Simulation summary

formula & space group & case & method & remark & result & measured \\
\hline
eta-AuSn4 & #68 & -3.6% biaxial strain parallel to (100), zero out-of-plane strain & PBE & - & density of states within about 0.2 eV of the Fermi energy 0.407 states/eV per atom; strain energy E_s 29.21 meV per atom; average in-plane stress (tensile positive) -5.589 GPa & - \\
MnP-type PdSi & - & - & SCAN & - & density of states within about 0.2 eV of the Fermi energy 0.260 states/eV per atom & - \\
Mo3Co2Ni & #65 & constrained to the Fe3Co2Ni lattice & PBE & - & density of states within about 0.2 eV of the Fermi energy 1.077 states/eV per atom & - \\
Hg2STe & #123 & under an applied pressure of 3 GPa & PW91 & - & density of states within about 0.2 eV of the Fermi energy 0.427 states/eV per atom; mean Fermi velocity ⟨v_F⟩ 7.215 10⁵ m/s & - \\
α-Ta & - & - & PBE+SOC & - & density of states within about 0.2 eV of the Fermi energy 1.354 states/eV per atom; mean Fermi velocity ⟨v_F⟩ 5.979 10⁵ m/s & - \\
Co3Au3Sn2 & #25 & - & PBEsol & - & density of states within about 0.2 eV of the Fermi energy 1.134 states/eV per atom; spin polarization near the Fermi level -61.94 %; maximum site-projected spin moment 1.428 μB & - \\
NiIr2 & #71 & - & rSCAN & - & density of states within about 0.2 eV of the Fermi energy 1.084 states/eV per atom; mean Fermi velocity ⟨v_F⟩ 3.741 10⁵ m/s & - \\
Pb2LaIrO6 & #148 & - & PBE & doubtful & density of states within about 0.2 eV of the Fermi energy 0.546 states/eV per atom; maximum site-projected spin moment 0.761 μB & - \\
Ga2AlNAs2 & #156 & -1.5% biaxial strain parallel to (0001) & TPSS & - & density of states within about 0.2 eV of the Fermi energy 0.102 states/eV per atom & - \\
NbWS4 & P-6m2 & +3% biaxial strain in the (0001) plane & LDA (VWN) & - & density of states within about 0.2 eV of the Fermi energy 0.463 states/eV per atom & - \\
Hg2Sb2Te5 & #164 & -1% biaxial strain parallel to (0001) & LDA & doubtful & density of states within about 0.2 eV of the Fermi energy 0.262 states/eV per atom & - \\
TaNbW2 & #10 & - & LAK & - & density of states within about 0.2 eV of the Fermi energy 0.738 states/eV per atom & - \\
bcc Fe & Im-3m & +2.4% uniaxial strain along [001], other dimensions held & LDA & - & density of states within about 0.2 eV of the Fermi energy 0.986 states/eV per atom; mean Fermi velocity ⟨v_F⟩ 4.000 10⁵ m/s; spin polarization near the Fermi level 44.85 %; maximum site-projected spin moment 2.150 μB & unstrained Fe (Im-3m): ordered moment 2.2 μB (for Fe, neutron scattering) \\
WGe2 & I4/mmm & - & PBEsol & - & density of states within about 0.2 eV of the Fermi energy 0.280 states/eV per atom; mean Fermi velocity ⟨v_F⟩ 4.644 10⁵ m/s & - \\
PtGa4 & #68 & - & r2SCAN & doubtful: this method may have relaxed the cell to another structure than the given one & density of states within about 0.2 eV of the Fermi energy 0.349 states/eV per atom & - \\
AlB3N2As2 & Pmm2 & - & PBEsol & - & density of states within about 0.2 eV of the Fermi energy 0.238 states/eV per atom & - \\
NiAgCuIn & #47 & - & AM05 & - & density of states within about 0.2 eV of the Fermi energy 0.422 states/eV per atom; mean Fermi velocity ⟨v_F⟩ 6.410 10⁵ m/s & - \\
Nb2MnFe & #123 & - & LDA & - & density of states within about 0.2 eV of the Fermi energy 0.850 states/eV per atom; spin polarization near the Fermi level 47.89 %; maximum site-projected spin moment 0.933 μB & - \\
L10 TiGa & P4/mmm & +2.4% biaxial strain in the (001) plane & r2SCAN & - & density of states within about 0.2 eV of the Fermi energy 0.680 states/eV per atom; mean Fermi velocity ⟨v_F⟩ 4.498 10⁵ m/s; strain energy E_s 9.687 meV per atom; average in-plane stress (tensile positive) 4.250 GPa & - \\
Zr4ZnGeC2 & #187 & - & PBE & - & density of states within about 0.2 eV of the Fermi energy 0.565 states/eV per atom & - \\
Pb2SiGe3 & P3m1 & - & PBEsol & - & density of states within about 0.2 eV of the Fermi energy 0.134 states/eV per atom & - \\
B2 TiPd & Pm-3m & - & AM05 & - & density of states within about 0.2 eV of the Fermi energy 1.492 states/eV per atom; mean Fermi velocity ⟨v_F⟩ 3.737 10⁵ m/s & - \\
RhCuAl4 & #97 & ε_[001] = +3.6%, uniaxial & PBE & doubtful & density of states within about 0.2 eV of the Fermi energy 0.381 states/eV per atom & - \\
HfMoN2 & #187 & - & r2SCAN & - & density of states within about 0.2 eV of the Fermi energy 0.563 states/eV per atom; mean Fermi velocity ⟨v_F⟩ 2.830 10⁵ m/s & - \\